compound	symmetry	system	method	remark	computed band gap [eV]	lab value
trigonal Fe9Al2Si (iron aluminum silicide)	#164	-	HSE06	-	0.00	-
rhombohedral Sn3Pb4Se2Te5	#160	(0001) biaxial strain, ε = -1.5%	N12	-	0.31	-
hexagonal HgCoS2 (mercury cobalt sulfide)	#194	at the lattice parameters of AuCoS2	HSE06	-	0.00	-
hexagonal Y3CoGaS7 (yttrium cobalt gallium sulfide)	#173	FM state	SOGGA	-	0.00	-
orthorhombic Pb3Sn2Se2Te3	#44	-	HSEsol	-	0.24	-
trigonal CrCsSO6	#149	moments aligned ↑↑↓	GAM	-	0.15	-
3R graphite (carbon)	-	uniaxially strained by +1.5% along [11-20], zero transverse strain	r2SCAN	-	0.00	unstrained C (diamond, Fd-3m): band gap = 5.4 eV (300 K)
trigonal Zn5CdSe2Te4	#156	-	GW (G0W0 from r2SCAN)	-	1.41	-
monoclinic C26H10F4S4	#14	-	RS-DDH	-	3.36	-
orthorhombic intermetallic CoPb2	#70	-	vdW-DF2	-	0.00	-
tetragonal Ga2CuAsSe2	#119	-	AM05	-	0.00	-
rhombohedral AgAu3Al4O8 (silver gold aluminum oxide)	#166	-	HSE06	-	1.98	-
monoclinic Ti4N3SO	#8	(001) biaxial strain, ε = +1.6%	OFR2	-	0.00	-
monoclinic BaCuBiS3 (barium copper bismuth sulfide)	#11	uniaxially strained by +0.75% along [010]	r2SCAN+D3(BJ)	-	1.10	-
trigonal intermetallic Ca2In6Cd	#164	-	OFR2	-	0.00	-
tetragonal PbSnCa2AsP	#99	+3% (001) biaxial strain, out-of-plane dimension fixed	SCAN+rVV10	-	0.00	-
anti-ReO3 cuprous nitride	-	[001], [110] shear strain component = +5.4%	mBJ	-	0.17	unstrained Cu3N (anti-ReO3, Pm-3m): optical gap = 1.92 eV (UV-vis absorption)
trigonal Sb3TeS2	#164	-	M11	-	3.22	-
L12 Co3Ti	#221	(110) biaxial strain, ε = -3%	r2SCAN	doubtful	0.00	-
LaScO3	Imma	-	r2SCAN	-	4.55	LaScO3 (Pnma): band gap = 6.0 eV (onset of optical conductivity)
triclinic C4H8N10O8	#2	-	HSE06+D3(BJ)	-	3.70	-
monoclinic CdHgZn2S4 (cadmium mercury zinc sulfide)	#5	-	r2SCAN	-	1.43	-
orthorhombic intermetallic Ti5Co6Cu	#71	-	r2SCAN	-	0.00	-
SbAl4PAs4	Imm2	-	mBEEF	-	0.00	-
trigonal MnN2O2	#164	-	HSE06	-	3.50	-
monoclinic C6H6Se6	#14	at the lattice parameters of C6H6S6	r2SCAN+SOC	-	1.86	-
orthorhombic FeTi2Si2 (iron titanium silicide)	#71	-	PBEsol+DMFT	-	0.00	-
tetragonal TiNa2FCl4	#123	-	PBEsol+DMFT	-	1.10	-
orthorhombic Hg3CdS3Se	#38	-	LDA	-	0.00	-
SiGe4C3	I-42m	+4.5% biaxial strain in the (100) plane	vdW-DF	doubtful: the gap is so narrow that the bands may be crossed or inverted	0.04	-
tetragonal intermetallic Ir2CoNiAl4	#123	-	WC	-	0.00	-
triclinic Al4Te4BrClI2	#1	-	r2SCAN+D3(BJ)	-	2.21	-